monoclinic SnZn2GeN4 (Pc) | DFT-PBEsol | formation energy -0.2 eV per atom
hexagonal BiBaLi (P-6m2), (11-20) facet, 12.1-Å-thick slab | DFT-r2SCAN | ionization energy 3.0 eV
ZnH2O2, sheet | DFT (LDA) | ionization energy 4.2 eV
HfTaTe4 (P2/m), Sb substituting for Te (next to 2 Hf and 1 Ta), 1 in 16 | r²SCAN+D3(BJ) | substitution energy 1.1 eV
ZrTiGeSi3 (C2), (100) surface, 6.6 Å film | DFT-r2SCAN | density of states within about 0.2 eV of the Fermi level 0.516 states/eV per atom
Au4Al5Ga3 (P-43m) | DFT-r2SCAN | bulk modulus 113 GPa
TiAl4, (001) film, about 10 Å thick ({310} on the underlying cubic axes) | DFT-PBE | density of states within about 0.2 eV of the Fermi level 0.644 states/eV per atom
monoclinic Ge2Si (Pm) | DFT-PBEsol | calculated widest gap near the Fermi level 0.252 eV | calculated gap between filled and empty levels 0.252 eV
monoclinic yttrium niobate (P2/c), W(Nb), on 1 of 4 sublattice sites | DFT-r2SCAN | lattice constant a 5.111 Å | lattice constant b 5.443 Å | lattice constant c 5.305 Å | mean distance from the doped site to its 4 nearest neighbours 1.910 Å | change in volume per atom 0.048 %
orthorhombic WHf (Cmmm), (100) facet, 6.7-Å-thick slab | DFT-r2SCAN (remark: doubtful: it includes the strain energy of another functional's geometry) | surface energy 2.5 J/m²
GaAlN2 (R3m), (11-20) surface, 7.9 Å film | DFT (LDA) | ionization energy 5.8 eV
germanium disulfide, In(Ge) in a sheet, x_In = 12.5% | DFT-PBEsol | calculated widest gap near the Fermi level 1.413 eV | calculated gap between filled and empty levels 0.000 eV
trigonal Sn2S3Te (P3m1) | PBE+D3(BJ) | density of states within about 0.4 eV of the Fermi level 0.264 states/eV per atom
rhombohedral Ga5P3As2 (R3m), (11-20) facet, 3.9-Å-thick slab | DFT-PBEsol | calculated band gap 1.6 eV; vs experiment: bulk GaAs0.4P0.6 (alloy, F-43m): band gap 2.1 eV (300 K)
monoclinic NbTa2C3 (C2/m), (100) facet, 6.7-Å-thick slab | DFT-PBEsol | work function 3.6 eV
trigonal MoTaSTe3 (P3m1) | DFT-r2SCAN (remark: doubtful) | density of states within about 0.4 eV of the Fermi level 0.455 states/eV per atom